First-principles data

With LDA, we obtain for Ta2N3 (space group P-4m2) a magnetic moment of 0.00 μB/atom.
With r²SCAN+rVV10, we obtain for scheelite-type hafnium germanate a magnetic moment of 0.00 μB/atom.
Calculations on substitutional Mg on the Li site (Mg_Li) in Li2ZnF4 (space group P4_122) with the study of a defect (r²SCAN, against HSE06's band edges, with one trapped carrier's self-interaction removed) yield an E_form (mid-gap Fermi level, growth conditions favoring the defect) of -0.47 eV.
Calculations on a H interstitial (H_i) in zinc aluminum telluride (ZnAl2Te4) (space group Pc) with r²SCAN, against HSE06's band edges yield a depth of the donor charge transition level from the CBM of 1.50 eV, an interstitial hydrogen acceptor energy EA − EV of 1.02 eV and a distance of the deepest charge transition level from the closer band edge of 1.02 eV.
With r²SCAN+rVV10, we obtain for a CsCl-type TaMo(110) slab a surface energy per unit area of 3.22 J m-2.
With our DFT code (r²SCAN), we obtain for 4H-SiC, doped with 10^16.4 cm⁻³ Al, grown at 2200 °C with anion share 1 and 10^−1 bar of hydrogen, annealed at 1200 °C (remark: hydrogen from H2 or its compound with the anion, whichever gives it the lower chemical potential) a log10 p (cm^-3) of 16.27, an acceptor ionization energy of 0.160 eV, a log10(compensating charge concentration [cm^-3]) of 13.71 and a supersaturation Δμ of -2.78 eV.
Calculations on ThSn2 (space group Cmcm) with PBE yield an E_form of -0.54 eV per atom.
Calculations on a single Ti dopant in HfO2 at a relative chemical potential Δμ(O) of −3 eV with VASP (HSE06 single points, Freysoldt) yield an optical detrapping energy of the first captured electron of 2.69 eV and an E_binding of 0.000 eV.
Calculations on Si: silicon with 2 C, 1 N and 1 H added, and 1 Si removed, structure 6b2d71 with our DFT code (PBEsol) yield an E − E_start of 1.05 eV.
Calculations on CoRhO2(OH)2 (space group C2/m) with r²SCAN+rVV10 yield a volume per atom of 8.3 Å^3/atom.
With VASP (PBEsol with hybrid band edges), we obtain for WS2 with 25% MoS2, doped with 10^20.5 cm⁻³ Nb, grown at 1025 °C with anion share 1 a log10 p (cm^-3) of 20.50, an acceptor ionization energy of 0.184 eV and a supersaturation Δμ of 0.0987 eV.
Calculations on Nb3F7 (space group P-6) with r2SCAN yield a magnetic moment of 0.00 μB/atom.
Calculations on a Ca3NiCu2(010) slab (space group C2/c) with RPBE yield an energy of nitrogen adsorption with the revised Perdew–Burke–Ernzerhof (RPBE) functional of -0.14 eV.
With r²SCAN+U, we obtain for Ba16Mn16O41 (space group C2/m) (remark: the magnetic order is undecided) a maximum magnetic moment on an individual atom of 3.34 Bohr magnetons, a saturation magnetization of 0.71 T and a magnitude of the spin polarisation P at the Fermi energy of 100 %.
With r2SCAN, we obtain for Pt3B12S8 (space group R-3m) a density of 5.33 g cm⁻³ and an E_coh of 5.32 eV per atom.
Calculations on Rb2PtH6 (space group Fm-3m) with HSE06 yield a theoretical bandgap energy of 5.08 eV.
With r2SCAN, we obtain for a CaDySi(201) slab (space group Pnma) a surface energy per unit area of 0.84 J m-2.
With r2SCAN, we obtain for BaRh3Ge2 (space group Imma) an E_form of -0.72 eV per atom.
With our DFT code (LDA, charged gate), we obtain for NC|Si2|CN at −3% strain with 20×10¹² holes per cm² a Stark shift of Eg of -1 meV, a gate bias voltage of -5.59 V and a capacitance equivalent thickness of 1.63 nm.
Calculations on P-copper tungsten sulfide with HSE06 yield a theoretical bandgap energy of 2.17 eV. Experiment gives Cu2WS4 (I-42m) an optical gap of 2.1 eV (roughly, at an unstated temperature, by diffuse reflectance, on a powder).
Calculations on NaCuZnS2 (space group P3m1) with r2SCAN yield a density of 3.95 g cm⁻³, a decomposition energy (negative if stable) of 25 meV atom⁻¹ and an E_coh of 3.33 eV per atom.
With our DFT code (r²SCAN), we obtain for GaAs doped with zinc (10^20.7 cm⁻³) and antimony (10^20.7 cm⁻³) and annealed at 425 °C following growth at 1000 °C in 10^−1.5 bar of hydrogen with anion share 0.7 a log10(compensating charge concentration [cm^-3]) of 19.15, a log₁₀ of the solubility C_sol in cm⁻³ of 20.86 and a supersaturation Δμ of -0.0353 eV.
With PBE, we obtain for a NaNi2P2(001) slab (space group I4/mmm) (spin-restricted) a work function of 2.51 eV.
Calculations on LaRh (space group Pm-3m) with r²SCAN+rVV10 yield a density of 8.90 g cm⁻³, a decomposition energy (negative if stable) of 129 meV atom⁻¹, an E_coh of 5.67 eV per atom and a density of states at the Fermi level of 0.63 per eV per atom.
With r²SCAN+rVV10, we obtain for NaInGeO4 (space group Pnma) an electron band mass of 0.32 m₀.
Calculations on osmium monosilicide (OsSi) (space group Pm-3m) (compare: structure) with BEEF-vdW yield a BEEF-vdW formation energy of -0.328 eV per atom, a formation energy uncertainty from the BEEF-vdW ensemble of 0.225 eV per atom, an ensemble standard deviation of the energy relative to the lower-energy structure reported in its trial of 82 meV atom⁻¹ and a percentage of ensemble members favoring it over the trial's reported lower-energy structure of 45 %. In the lab, OsSi (P213) shows a formation enthalpy of -65.2 kJ/mol (298 K).
With VASP (PBEsol), we obtain for ZnSe, doped with 10^16.5 cm⁻³ N, grown at 550 °C with anion share 0 and 10^0 bar of hydrogen, annealed at 550 °C a log10 p (cm^-3) of 16.47 and an acceptor ionization energy of 0.0820 eV.
With r²SCAN+rVV10, we obtain for LaAgTe2 (space group P3m1) a density of 6.16 g cm⁻³, a decomposition energy (negative if stable) of 75 meV atom⁻¹ and an E_coh of 4.23 eV per atom.
With r2SCAN, we obtain for NiCuZn (space group C2/m) a magnetic moment of 0.00 μB/atom.
Calculations on sodium orthothioborate (Na3BS3) (space group C2/c) with r²SCAN+rVV10 yield a density of 2.09 g cm⁻³, a decomposition energy (negative if stable) of -67 meV atom⁻¹ and an E_coh of 3.83 eV per atom.
With r2SCAN, we obtain for LaPdBi (space group P4/nmm) an E_form of -0.64 eV per atom.
With r2SCAN, we obtain for ThNiC2 (space group Amm2) a magnetic moment of 0.00 μB/atom.